DFT results

AgCl2Li in R-3m, rhombohedral / DFT (PBEsol) (remark: without LO-TO splitting) / ω_max(Γ) 271 cm-1
zinc-blende InSb / DFT (PBE) / mass per unit volume 5.376 g/cm^3 / mean nearest-neighbor separation 2.874 Å / lattice parameter a 6.636 Å / average nearest-neighbor distance at the 4-coordinate In site 2.874 Å [observed: density 5.78 g/cm³ (cubic), a = 6.479 Å (sphalerite, 298 K)]
LaLuO3 in P3m1, trigonal, +1.6% [0001] uniaxial strain, lateral dimensions fixed / DFT (PBE) / static ε_r 24.9 [observed: unstrained LaLuO3 (perovskite, Pnma): static permittivity 22 (single crystal)]
AlO6Sc2Y in P-6m2, hexagonal / SevenNet-0 (machine-learned potential) / average volume per atom 12.6 Å³ per atom
PS3Sn in C2/m, monoclinic / rev-vdW-DF2 / average volume per atom 25.1 Å³ per atom [observed: PS3Sn (P21/c): volume 22.66 Å³/atom (diffraction)]
cubic GeTe / DFT (PBE) / theoretical min. direct gap 0.175 eV
CrS4V in P-6m2, hexagonal / r²SCAN+rVV10 / DOS within ~0.2 eV of E_F 0.144 states/eV per atom / spin polarisation near the Fermi level -41.13 % / largest atomic spin magnetic moment 0.925 Bohr magnetons
HfLa2O6Pb in P21/c, monoclinic / MACE-MPA-0 (machine-learned potential) / B_0 116 GPa
Nb2O5 in Pmmn, orthorhombic, ε_biax = +2.25% in the (010) plane / r2SCAN meta-GGA / d_max from O to its first coordination shell 2.167 Å / strain along the (010) plane normal -1.771 %
CoPtW2 in Pmm2, orthorhombic / r2SCAN meta-GGA / heat of formation 0.02 eV/atom
GeO6SiSn in P1, triclinic, under biaxial strain of -4.5% in the (001) plane, other dimensions fixed / r2SCAN meta-GGA / direction-averaged in-plane stress σ_ip (positive for tension) -3.939 GPa
Ti2CoSi in F-43m, -2% biaxial strain in the (001) plane / r2SCAN meta-GGA / largest atomic spin magnetic moment 1.394 Bohr magnetons
GeSnO2 in P4mm / DFT-LDA / average volume per atom 14.9 Å³ per atom
Al3N2P in P3m1, trigonal, using the Ga3N2P cell parameters / DFT (PBEsol) / DOS within ~0.4 eV of E_F 0.065 states/eV per atom
AlB5N5P in P3m1 / HSEsol / theoretical electronic band gap 0.00 eV
B2 CoFe in Pm-3m / DFT-LDA / net spin moment 2.17 μB per atom [observed: saturation moment per atom 2.5 μB (0 K)]
Ti in Fm-3m / DFT-LDA (remark: doubtful: it includes the strain energy of another functional's geometry) / total-energy difference E − E_P6/mmm 76.30 meV/atom
Al5N4As in I-4 / PET-MAD-S 1.6+D3(BJ) (machine-learned potential) / lowest zone-center optical phonon frequency (negative if imaginary) 211.7 cm-1
ordered Sn0.5Ge0.5SSe in Pm, monoclinic / PET-OMAD-S+D3(BJ) (machine-learned potential) / Hill shear modulus 23.60 GPa / Young's modulus E in the Hill approximation 60.85 GPa / polycrystalline Poisson's ratio ν (Hill average) 0.289
ordered Sn0.5Si2.5Ge2C in Cm, monoclinic / SCAN / average volume per atom 18.2 Å³ per atom
YInN2 in P4/mmm, -2% uniaxial strain along [110] / DFT (PBE) / mean ε_trans 0.545 %
ordered Zn0.5Hg0.5Se0.5Te0.5 in P3m1, trigonal / WC / average volume per atom 27.9 Å³ per atom
AgCl6Cs2Sc in P-3m1, trigonal / PET-OMat-S (machine-learned potential) / lowest zone-center optical phonon frequency (negative if imaginary) 27.01 cm-1
HfN3TiZr in Imm2, orthorhombic, under biaxial strain of +1.5% in the (001) plane, other dimensions fixed / rev-vdW-DF2 / DOS within ~0.2 eV of E_F 0.404 states/eV per atom / elastic strain energy 9.666 meV/atom / direction-averaged in-plane stress σ_ip (positive for tension) 8.857 GPa
NSiW2 in P4/mmm, tetragonal / DFT (PBEsol) / DOS within ~0.2 eV of E_F 0.750 states/eV per atom / average electron speed at the Fermi level 4.385 10⁵ m/s
CaCl2 in R-3m, rhombohedral, using the CdCl2 cell parameters / PBE+D3(BJ) / m_e* 0.80 m0
NaAsF6 in R-3 / PBE0@PBE / theoretical electronic band gap 8.55 eV
AlBN3Y in P3m1, trigonal / MACE-MPA-0 (machine-learned potential) (remark: without LO-TO splitting) / ω_max(Γ) 978 cm-1
ordered W0.5Mo0.5O2 in P-6m2, hexagonal / LDA (VWN) / theoretical electronic band gap 0.44 eV
half-Heusler GeHfPt / DFT (PBE) / theoretical min. direct gap 1.077 eV
Cl3Mn2N3Sc2 in P-6m2, hexagonal / HSE06 hybrid DFT / largest atomic spin magnetic moment 3.898 Bohr magnetons
ordered Co2Ge0.5Si0.5 in P-6m2, hexagonal / optB86b-vdW / theoretical electronic band gap 0.00 eV